Computed values

Task: estimate the PET-MAD-S 1.6 (machine-learned potential) result for CuGaAl [P4/nmm].
Answer: volume 15.9 Å^3/atom

Q: What does DFT-LDA give for TiSe2 (titanium diselenide) [P63mc] (under biaxial strain of +0.8% in the (0001) plane)?
A: The volume is 20.4 Å^3/atom.
Experiment gives unstrained TiSe2 (P-3m1) a volume of 21.80 Å³/atom (diffraction).

Task: estimate the GGA-PBEsol result for Mg2SeS [P3m1] (2 + 2 superlattice).
Answer: volume 24.3 Å^3/atom

Task: estimate the MACE-MPA-0 (machine-learned potential) result for K2CaCl4 [C2/m] (under biaxial strain of -1% in the (010) plane).
Answer: volume 29.5 Å^3/atom

Q: What does r²SCAN give for epsilon-bismuth oxide [Pccn] (under biaxial strain of +3% in the (100) plane)?
A: The volume is 18.6 Å^3/atom.
Experiment gives unstrained Bi2O3 (Pccn) a volume of 17.62 Å³/atom (293 K, diffraction).

Task: estimate the PET-OMAD-S (machine-learned potential) result for LiScRhSb [F-43m].
Answer: volume 16.1 Å^3/atom

Task: estimate the optB88-vdW result for Hf2Ru [P-3m1].
Answer: volume 18.3 Å^3/atom

Task: estimate the vdW-DF2 result for K4ZnSb2 [R-3m].
Answer: volume 45.1 Å^3/atom

Task: estimate the PET-OMat-S (machine-learned potential) result for CoSn [P21/m].
Answer: volume 16.5 Å^3/atom

Task: estimate the vdW-DF-cx result for YGe2TaO8 [I-4m2].
Answer: volume 12.1 Å^3/atom

Task: estimate the r²SCAN result for V3Ge2Sn [P3m1] (remark: doubtful).
Answer: volume 19.8 Å^3/atom

Q: What does vdW-DF2 give for RhCu3 [I4/mmm]?
A: The volume is 13.9 Å^3/atom.

Q: What does GGA-PBEsol give for BaHfP2O8 [C2/m] (uniaxially strained by -1.5% along [001])?
A: The volume is 14.7 Å^3/atom.

Q: What does GGA-PBEsol give for SrCu2In2 [I4/mmm]?
A: The volume is 21.4 Å^3/atom.

Task: estimate the PET-OMAD-S (machine-learned potential) result for C54 TiGe2 [Fddd] (-1% uniaxial strain along [001]).
Answer: volume 15.4 Å^3/atom
Experiment gives unstrained TiGe2 (Fddd) a volume of 15.97 Å³/atom (diffraction).

Q: What does HSEsol give for P4Te3 [R-3m]?
A: The volume is 21.7 Å^3/atom.